Calculated properties

Crystal	Symmetry	Functional	E$_{f}$ [eV atom⁻¹]	expt.
ThGeO$_{4}$	Cmcm, No. 63	r2SCAN meta-GGA	-2.88	-
Rb$_{2}$Li$_{2}$HfSe$_{4}$	P4$_{2}$/mcm, No. 132	r2SCAN meta-GGA	-1.51	-
YCoGe2	Cmcm	r2SCAN meta-GGA	-0.61	-
CaAgAsO$_{4}$	Cmcm, No. 63	r2SCAN meta-GGA	-1.84	-
SrPd$_{2}$Tl$_{3}$	P6/mmm, No. 191	r2SCAN meta-GGA	-0.28	-
LiMgIrZn	F$\bar{4}$3m, No. 216	GGA-PBEsol	-0.30	-
CsNaH$_{2}$S$_{2}$	I4/m, No. 87	r2SCAN meta-GGA	-0.86	-
Li2BaCdSb2	P3m1	r2SCAN meta-GGA	-0.85	-
K$_{3}$NaMo$_{2}$O$_{8}$	C2/c, No. 15	r2SCAN meta-GGA	-2.28	-
KLaO$_{2}$	P4/nmm, No. 129	HSE06 hybrid DFT	-2.56	-
Li$_{3}$PdSi	R3m, No. 160	r2SCAN meta-GGA	-0.48	-
SrHgBiSb	I4/mmm	r2SCAN+rVV10	-0.56	-
CaMg$_{4}$Sb$_{2}$Te$_{2}$	P$\bar{3}$m1, No. 164	optB86b-vdW	-0.78	-
ZnAl$_{2}$S$_{4}$	Fd$\bar{3}$m, No. 227	HSE06 hybrid DFT	-1.18	-
zincblende InP	-	r2SCAN meta-GGA	-0.38	formation enthalpy = -70.2 kJ/mol (298 K, tin solution calorimetry)
Ti2MoAl	Fm-3m	GGA-PBEsol	-0.31	-
YbAg8	I4/mmm	r2SCAN meta-GGA	-0.06	-
CsSb2F7	C2	PBE0	-2.55	-
LiBeP	P$\bar{6}$m2, No. 187	HSE06 hybrid DFT	-0.56	-
Na$_{2}$SrIn$_{2}$O$_{5}$	Cm, No. 8	HSE06 hybrid DFT	-1.84	-
NaAlSe$_{2}$	I4/mcm, No. 140	HSE06 hybrid DFT	-1.16	-
Li$_{2}$NiAl$_{3}$	R$\bar{3}$m, No. 166	GGA-PBE	-0.25	-
Li$_{4}$ZnO$_{3}$	Imm2, No. 44	r2SCAN meta-GGA	-1.89	-
ZrNI	Cc, No. 9	r2SCAN+rVV10	-1.61	-